Ti2AgIn in P4mm | PET-OMat-S (machine-learned potential) (remark: without LO-TO splitting) | top optical phonon: 272 cm-1
zinc-blende GaSb in F-43m | PBE (remark: without LO-TO splitting) | top optical phonon: 209 cm-1; vs measured: highest zone-centre phonon 225.6 cm⁻¹ (zinc blende, Raman scattering)
La1 O8 Sc1 Ta2 in P2, No. 3 | PBE (remark: without LO-TO splitting) | top optical phonon: 785 cm-1
Al2 N1 P1 in P3m1, No. 156, -2% isotropic strain within the (0001) plane | PBEsol+D3(BJ) (remark: without LO-TO splitting) | top optical phonon: 658 cm-1
Br1 Cl2 Pb1 Tl1 in Pmma, No. 51 | SevenNet-l3i5 (machine-learned potential) (remark: without LO-TO splitting) | top optical phonon: 175 cm-1
zinc-blende aluminum monophosphide in F-43m, No. 216, uniaxial [110] strain of -3% | r2SCAN+D3(BJ) (remark: without LO-TO splitting) | top optical phonon: 456 cm-1; vs measured: unstrained AlP (F-43m): zone-centre TO phonon 54.6 meV (300 K)
Al1 B1 N1 P1 in R3m, No. 160, biaxially strained by +2% in the (0001) plane, cell otherwise fixed | PBEsol (remark: without LO-TO splitting) | top optical phonon: 837 cm-1
WC-type niobium(III) nitride in P-6m2, No. 187 | PBE (remark: without LO-TO splitting) | top optical phonon: 521 cm-1
Ca1 O2 Zn1 in P3m1, No. 156 | LDA (remark: without LO-TO splitting) | top optical phonon: 542 cm-1
Al2 As5 B2 In4 Sb3 in P1, No. 1 | PET-OMAD-S+D3(BJ) (machine-learned potential) (remark: without LO-TO splitting) | top optical phonon: 570 cm-1
InAl5N6 in P3m1 | PBEsol (remark: without LO-TO splitting) | top optical phonon: 838 cm-1
As4 Ga1 In4 Sb1 in I-4m2, No. 119 | PET-OMAD-S (machine-learned potential) (remark: without LO-TO splitting) | top optical phonon: 232 cm-1
Au2 Li1 in P6/mmm, No. 191 | PBE+D3(BJ) (remark: without LO-TO splitting) | top optical phonon: 217 cm-1
ordered ZnS0.75Te0.25 in P3m1, No. 156 | r2SCAN+D3(BJ) (remark: without LO-TO splitting) | top optical phonon: 346 cm-1
ordered Sc0.5Ga0.5N in P3m1, No. 156 | PBEsol (remark: without LO-TO splitting) | top optical phonon: 617 cm-1
As2 Ge1 Na1 Rb1 in Ima2, No. 46 | PET-OMat-S (machine-learned potential) (remark: without LO-TO splitting) | top optical phonon: 257 cm-1
WSe2 in P42/mnm | LDA (remark: without LO-TO splitting) | top optical phonon: 297 cm-1; vs measured: WSe2 (P63/mmc): highest zone-centre phonon 310 cm⁻¹ (resonant Raman scattering)
Cu2InGaO4 in P-3m1 | r²SCAN (remark: without LO-TO splitting) | top optical phonon: 742 cm-1
B2 PdAl in Pm-3m, -0.5% biaxial strain in the (110) plane | MACE-MPA-0 (machine-learned potential) (remark: without LO-TO splitting) | top optical phonon: 222 cm-1
zinc-blende copper monochloride, uniaxial [001] strain of -1% | GFN1-xTB (tight binding) (remark: without LO-TO splitting) | top optical phonon: 219 cm-1; vs measured: unstrained CuCl (F-43m): highest zone-centre phonon 173 cm⁻¹ (single crystal, 80 K, Raman)
2H delafossite copper indium oxide, +1.2% isotropic strain within the (0001) plane | PET-OMAD-S+D3(BJ) (machine-learned potential) (remark: without LO-TO splitting) | top optical phonon: 721 cm-1; vs measured: unstrained CuInO2 (3-layer polytype, R-3m): highest zone-centre phonon 678 cm⁻¹ (powder, Raman)
Pb2ZrTiO6 in Amm2 | PBEsol (remark: without LO-TO splitting) | top optical phonon: 786 cm-1
ordered Mg0.5Zn0.5Te in P3m1, No. 156 | PBEsol (remark: without LO-TO splitting) | top optical phonon: 263 cm-1
Mo1 Zn3 in Pm-3m, No. 221 | PBE (remark: without LO-TO splitting) | top optical phonon: 239 cm-1